Simulation summary

r2SCAN predicts that cubic perovskite RbMgF3 in #221 has a calculated band gap Eg of 8.30 eV.
PBE gives GaSb-I (remark: without LO-TO splitting) a highest Γ-point phonon frequency of 209 cm^-1. Experimentally, GaSb (F-43m) has a highest zone-centre phonon of 226 cm⁻¹ (by Raman scattering, on a bulk sample).
PBE predicts that rhombohedral FeNi2TeO6 in #146 (-1% isotropic strain within the (0001) plane) (remark: not the ground state) has a calculated band gap Eg of 0.00 eV.
PBE predicts that ZrMnAuIn in P4mm (+3% biaxial strain in the (110) plane) has an out-of-plane strain ε⊥ for the (110) orientation of -2.061 %.